Calculated properties

Task: estimate the hybrid DFT (HSE06) result for Sr2Pt3Zn (space group R-3m).
Answer: calculated band gap 0.00 eV

Task: estimate the PBEsol+DMFT result for V2Ru2PtAu3 (space group Fmmm).
Answer: largest paramagnetic-state d-shell local moment at long times 0.975 Bohr magnetons, highest instantaneous on-site magnetic moment of the d electrons 2.105 Bohr magnetons and QP mass enhancement 1.800

Q: What does DFT-LDA give for CuAl2-type AgIn2 (at 2 GPa)?
A: The density of states N(E) averaged over approximately EF ± 0.2 eV is 0.394 states/eV per atom.

Task: estimate the DFT (PBEsol) result for NaTaSe2 (space group P-6m2).
Answer: V/N 20.0 Å³/atom

Q: What does DFT (PBEsol) give for MgGaAlO4 (space group R3m)?
A: The V/N is 10.2 Å³/atom.

Task: estimate the hybrid DFT (HSE06) result for ferroelectric orthorhombic zirconium oxide.
Answer: calculated band gap 5.47 eV
When ZrO2 (phase not stated) is measured, the band gap is 5.8 eV (indirect).

Task: estimate the r2SCAN+SOC result for L12 Pt3Ni (space group Pm-3m) (remark: doubtful).
Answer: density of states N(E) averaged over approximately EF ± 0.2 eV 1.335 states/eV per atom

Q: What does PET-OMat-S (machine-learned potential) give for NbCo4Ga (space group F-43m)?
A: The modulus of rigidity (Hill average) is 60.95 GPa, the E_VRH is 165.8 GPa, the C11 is 258.4 GPa, the C12 is 167.1 GPa, the C44 is 73.93 GPa and the isotropic Poisson ratio (VRH) is 0.360.

Q: What does TASK give for Na3Ag2AuF6 (space group C2/m) (remark: doubtful)?
A: The hole conductivity effective mass (directional harmonic mean) is 1.286 m0.

Q: What does PET-OMat-S (machine-learned potential) give for HfAu2Al (space group P63/mmc)?
A: The ΔHf is -0.51 eV per atom.

Task: estimate the r2SCAN+rVV10 result for CoPS4 (space group C2/m).
Answer: hole conductivity effective mass (directional harmonic mean) 0.719 m0

Q: What does PET-OMat-S (machine-learned potential) give for TiMo7 (space group P4/mmm)?
A: The ΔHf is -0.09 eV per atom.

Q: What does evGW@r2SCAN give for Ba2InO3Br (space group P4/nmm) (-2% biaxial strain in the (001) plane)?
A: The calculated lowest direct band-gap energy E_dir is 4.563 eV.

Task: estimate the DFT (PBEsol) result for Hg2Sn2Bi3As (space group C2).
Answer: V/N 33.3 Å³/atom

Task: estimate the hybrid DFT (HSE06) result for L10 VIr (space group P4/mmm) (remark: without LO-TO splitting).
Answer: maximum zone-center phonon frequency (no LO-TO splitting) 258 cm^-1

Task: estimate the DFT (PBEsol) result for Si5C (space group Imm2).
Answer: density of states N(E) averaged over approximately EF ± 0.2 eV 0.081 states/eV per atom, direction-averaged Drude plasma frequency 1.709 eV and orientationally averaged ρλ figure of merit 80.95 10⁻¹⁶ Ω m²

Task: estimate the MACE-MPA-0 (machine-learned potential) result for LaHgPO (space group P4/nmm).
Answer: V/N 20.0 Å³/atom

Q: What does HSE06+D3(BJ) give for h-ditungsten trinitride?
A: The calculated band gap is 0.00 eV.

Task: estimate the rev-vdW-DF2 result for CuIn3Sb2Te2 (space group P-4m2) (-1% uniaxial strain along [100]).
Answer: V/N 33.9 Å³/atom

Q: What does SCAN give for WCrN (space group P4/nmm)?
A: The V/N is 10.5 Å³/atom.

Q: What does r2SCAN+D3(BJ) give for gallium(II) sulfide (space group R3m) (+1.5% biaxial strain in the (0001) plane)?
A: The calculated band gap is 1.78 eV.
Measurements on GaS (3-layer polytype, R3m) find a band gap of 2.53 eV (nanostructure, optical).

Task: estimate the rMS-RPBEl result for Sc2TiN3 (space group Immm).
Answer: V/N 10.9 Å³/atom

Q: What does SG4 give for TiPtO4 (space group I41md)?
A: The hole conductivity effective mass (directional harmonic mean) is 1.391 m0.

Q: What does DFT (r2SCAN) give for B3 zinc(II) oxide (+1.6% biaxial strain in the (110) plane, other dimensions held)?
A: The ⟨dNN⟩ is 1.996 Å, the smallest first-neighbour distance of zinc is 1.996 Å and the d_max from Zn to its first coordination shell is 1.999 Å.

Q: What does GFN1-xTB (tight binding) give for ZrS3 (space group P21/m) (+3% uniaxial strain along [010], other dimensions held) (remark: doubtful: it relaxed to a cell whose proportions differ from the given one's by over 8%)?
A: The wavenumber of the lowest-lying optical phonon at the Brillouin zone centre (negative if imaginary) is 76.16 cm^-1.

Task: estimate the PET-OMat-S (machine-learned potential) result for Hf4C2SbP (space group P-6m2).
Answer: C44 105.3 GPa, isotropic Poisson ratio (VRH) 0.266, longitudinal wave speed cL in a polycrystal 4.957 km s⁻¹, polycrystalline transverse sound velocity 2.797 km s⁻¹ and Debye temperature from elastic wave velocities 365.1 K

Q: What does TM give for SiPt (space group Pm-3m)?
A: The V/N is 14.0 Å³/atom.
In experiments on SiPt (Pnma), the volume is 14.79 Å³/atom (diffraction).

Task: estimate the DFT (r2SCAN) result for Mg4SiSn (space group P4/mmm).
Answer: ΔHf -0.21 eV per atom

Task: estimate the hybrid DFT (HSE06) result for Ga3AlP2Sb2 (space group P3m1).
Answer: ΔHf -0.34 eV per atom

Q: What does DFT (r2SCAN) give for Au2HPS4 (space group P1) (+3% biaxial strain in the (001) plane)?
A: The V/N is 25.1 Å³/atom.

Q: What does DFT (r2SCAN) give for IrCo2GeSi2 (space group P4mm)?
A: The density ρ is 10.22 g/cm3, the ⟨dNN⟩ is 2.418 Å, the lattice parameter a is 2.826 Å, the cell length c is 8.926 Å and the mean bond length between the Ir site and its 14 nearest neighbours is 2.765 Å.

Q: What does DFT-LDA give for HfTaNbAu (space group F-43m)?
A: The ΔHf is -0.12 eV per atom.